VNi [#129]
functional: r2SCAN
lattice constant a: 2.944 Å
lattice constant c: 5.444 Å
density: 7.715 g/cm³
mean distance to the nearest neighbour: 2.423 Å
mean distance from V to its 14 nearest neighbours: 2.668 Å

HfZr₂TiO₈ [#6], biaxially strained by +3% in the (001) plane
functional: GW (G0W0 from PBE)
calculated smallest direct gap: 5.717 eV

YScIn₂N₄ [#99], [001] axis strained uniaxially by -1%
functional: r2SCAN
lattice constant a: 3.350 Å
lattice constant c: 9.186 Å
density: 6.757 g/cm³
mean distance to the nearest neighbour: 2.250 Å
shortest distance from N to its first shell of neighbours: 2.214 Å
longest distance from N to its first shell of neighbours: 2.442 Å

MoSi₅Ge₆ [#156]
functional: MACE-MPA-0 (machine-learned potential)
formation energy: 0.22 eV/atom

Y₂S [#129]
functional: LAK
volume: 26.6 Å³/atom

PbTaNbO6 [Cm]
functional: r2SCAN
highest zone-centre vibration of the computed cell: 837.9 cm⁻¹
energy of mixing from PbNb2O6 and PbTa2O6 in the C2/m structure: -1.170 meV/atom

AgGaTe2 [I-42d], -2.25% uniaxial strain along [110]
functional: GW (G0W0 from HSE06)
calculated band gap: 1.45 eV
observed: unstrained AgGaTe2 (chalcopyrite, I-42d): band gap 1.32 eV (direct)

C2GeSi [P3m1]
functional: LDA
density of states within about 0.2 eV of the Fermi level: 0.203 states/eV per atom

AlGaSi₂O₆ [#157]
functional: r2SCAN
calculated band gap: 4.78 eV

Cs2RbWF6 [Fm-3m]
functional: LDA
remark: doubtful: it includes the strain energy of another functional's geometry
formation energy: -2.55 eV/atom

Rb₃AuBr₂ [#71]
functional: PET-OMAD-S (machine-learned potential)
lowest optical phonon at the zone centre (negative if imaginary): 34.66 cm⁻¹

ZrTaRu [#107]
functional: AM05
remark: doubtful: it includes the strain energy of another functional's geometry
formation energy: -0.33 eV/atom

BaSrAsI [#160]
functional: HISS
calculated smallest direct gap: 2.297 eV
shear modulus (Hill average): 16.21 GPa
Young's modulus (Hill average): 40.58 GPa
elastic constant C11: 53.93 GPa
elastic constant C12: 15.98 GPa
elastic constant C13: 16.65 GPa

Ca₃Zn₂Ga [#123], biaxially strained by +1% in the (100) plane
functional: WC
volume: 23.7 Å³/atom

Cd3Hg2Te5 [R3m]
functional: HSE06
formation energy: -0.47 eV/atom

SrTl₂O₂ [#166], in the CaTl₂O₂ lattice
functional: HSE06+D3(BJ)
calculated smallest direct gap: 2.321 eV

AlAgZn [#187]
functional: WC
remark: doubtful
mean Fermi velocity: 8.676 10⁵ m/s

VNbMo₆ [#123]
functional: PBEsol
density of states within about 0.2 eV of the Fermi level: 0.500 states/eV per atom

NaBaAgSnS₄ [#82]
functional: r2SCAN
remark: without LO-TO splitting
highest zone-center phonon: 349 cm-1

HOF [P212121]
functional: DD-r2SCANH
calculated smallest direct gap: 11.06 eV

ordered Cs₀.₅Rb₁.₅Se [#115]
functional: PBEsol
lowest optical phonon at the zone centre (negative if imaginary): 43.73 cm⁻¹
mean electronic relative permittivity: 3.485
long-wavelength refractive index (mean over directions): 1.867

ordered Mg₀.₅Cd₀.₅O [#122]
functional: LDA
formation energy: -2.08 eV/atom

ordered Sn₂Te₀.₅S₂.₅ [#8]
functional: r2SCAN+rVV10
remark: doubtful: the cell and its end members may not have kept one structure
energy of mixing from Sn2Te3 and Sn2S3 in the P-3m1 structure: 13.37 meV/atom

Ag₂CuAsS₄ [#121]
functional: r2SCAN+D3(BJ)
remark: doubtful: it includes the strain energy of another functional's geometry
formation energy: -0.19 eV/atom

Zn₂PbO₄ [#65]
functional: HSE06
calculated smallest direct gap: 1.595 eV

In₂AlP₂As [#119], pressure: 2 GPa
functional: PET-OMAD-S (machine-learned potential)
volume: 23.8 Å³/atom

Ga2AlAsTe3 [Cm]
functional: r2SCAN
volume: 28.9 Å³/atom

SrAgPO₄ [#63]
functional: PBEsol
transverse speed of sound in a polycrystal: 2.294 km/s
elastic Debye temperature: 320.6 K

YScAl2N4 [C2/m], +4.5% biaxial strain in the (001) plane, other dimensions held
functional: mBJ
calculated band gap: 1.83 eV

Mg2HfTiN4 [P2/m], +1.5% uniaxial strain along [001]
functional: B3PW91
calculated band gap: 2.02 eV

Ir₄Cu₃ [#146]
functional: r2SCAN
lattice constant a: 6.999 Å
lattice constant c: 6.548 Å
density: 17.20 g/cm³
mean distance to the nearest neighbour: 2.616 Å
shortest distance from Ir to its first shell of neighbours: 2.629 Å
longest distance from Ir to its first shell of neighbours: 2.676 Å

CsAuF₆ [#166], biaxially strained by -1% in the (0001) plane
functional: HSE06
remark: without LO-TO splitting
highest zone-center phonon: 642 cm-1
observed: unstrained CsAuF6 (R-3): highest zone-centre phonon 640 cm⁻¹ (powder, infrared absorption)